First-principles data

According to PBEsol, the (110) surface of L10 NiFe (P4/mmm) (7.1 Å film) has a net magnetization of 1.74 μB per atom.

At the PBEsol level, the point defect $\mathrm{Sb_{Ta}}$ in trigonal TaNbN (No. 157) (x_Sb = 11.1%) shows a DOS within ~0.4 eV of E$_{F}$ of 0.400 states/eV per atom.

Experimentally, undoped BeO (wurtzite, P63mc) has a band gap of 10.6 eV. At the HSE06@PBE level, the neutral point defect $\mathrm{Vac_{O}}$ in beta-BeO (32-atom simulation cell) shows a calculated max. energy gap near E$_{F}$ of 5.660 eV and a calculated energy of the lowest unoccupied state relative to the highest occupied state of 5.660 eV.

According to PBEsol, Zn5S3Te2 (C2) has a harmonic average of the effective mass of holes over crystal directions of 0.301 m_0.